Simulation summary

MgB (space group R-3m) was studied in r²SCAN+rVV10, where its bulk modulus equals 96 GPa.
Sm2CoMnO6 (space group P21/c) was studied in r²SCAN+U, where its bulk modulus equals 183 GPa.
Bi2O2(SO3) (space group Pc) was studied in DFT-r2SCAN, where its bulk modulus equals 30 GPa.
Within DFT-r2SCAN, Mn3Si (space group I-4) is found to have a bulk modulus of 82 GPa.
Ti6TlBi (space group Pm-3) was studied in DFT-r2SCAN, where its bulk modulus equals 108 GPa.
Hf3Zr (space group P63/mmc) was studied in DFT-r2SCAN, where its bulk modulus equals 107 GPa.
Within r²SCAN+rVV10, CdClF (space group R-3m) is found to have a bulk modulus of 32 GPa.
Ca3PbSe4 (space group Pm-3m) was studied in r²SCAN+rVV10, where its bulk modulus equals 54 GPa.
Ba2AgInO4 (space group P4/mmm) was studied in DFT-r2SCAN, where its bulk modulus equals 88 GPa.
Within DFT-r2SCAN, Li3MgAu2 (space group P-3m1) is found to have a bulk modulus of 51 GPa.
NiO (space group Fm-3m) was studied in r²SCAN+rVV10, where its bulk modulus equals 224 GPa. Experimentally, it has a bulk modulus of 199 GPa (bunsenite, isothermal, XRD compression).
C54 TiSi2 was studied in DFT-PBEsol, where its bulk modulus equals 154 GPa. When it is measured, the bulk modulus is 148.9 GPa (single crystal, Hill average of Nakamura's measured elastic constants).
Within DFT-r2SCAN, HgZn3Te4 (space group I-42m) is found to have a bulk modulus of 47 GPa.
Within DFT-r2SCAN, Ba2PdSi3 (space group Fmmm) is found to have a bulk modulus of 62 GPa.
Sc2MgO (space group P63/mmc) was studied in DFT-r2SCAN, where its bulk modulus equals 83 GPa.
FeCo3Al2 (space group P4/mmm) was studied in DFT-r2SCAN, where its bulk modulus equals 189 GPa.
CeNi(BO3)2 (space group R-3) was studied in r²SCAN+U, where its bulk modulus equals 151 GPa.
Sc4O (space group I41/amd) was studied in r²SCAN+rVV10, where its bulk modulus equals 78 GPa.
Within DFT-r2SCAN, Y4Ga2O9 (space group P21/c) is found to have a bulk modulus of 135 GPa.
Within DFT-r2SCAN, Mo3Zn2N (space group P4132) is found to have a bulk modulus of 242 GPa.
Within r²SCAN+rVV10, La3Ni2Si2N3 (space group I4/mmm) is found to have a bulk modulus of 148 GPa.
wadsleyite (Mg2SiO4) (space group Imma) was studied in DFT-r2SCAN, where its bulk modulus equals 172 GPa. Experiment gives it a bulk modulus of 174 GPa (β, 298 K).
V4BC2 (space group Cmcm) was studied in DFT-r2SCAN, where its bulk modulus equals 274 GPa.
Y2TiNi3 (space group R-3m) was studied in DFT-r2SCAN, where its bulk modulus equals 108 GPa.
LiSc3O4 (space group I4/mmm) was studied in DFT-r2SCAN, where its bulk modulus equals 178 GPa.
Zr2Zn3Al (space group R-3m) was studied in DFT-r2SCAN, where its bulk modulus equals 116 GPa.
Sc6Sb5S (space group C2/m) was studied in DFT-r2SCAN, where its bulk modulus equals 73 GPa.
Sr2YTaO6 (space group P21/c) was studied in DFT-r2SCAN, where its bulk modulus equals 150 GPa.
Within DFT-r2SCAN, PuPd8 (space group I4/mmm) is found to have a bulk modulus of 165 GPa.
Within r²SCAN+rVV10, monoclinic GaTe (space group C2/m) is found to have a bulk modulus of 24 GPa. Experiment gives it a bulk modulus of 30 GPa (lattice constants under pressure).
RhCu7 (space group Fm-3m) was studied in DFT-r2SCAN, where its bulk modulus equals 176 GPa.
Ca4Al6O13 (space group I-43m) was studied in r²SCAN+U, where its bulk modulus equals 101 GPa.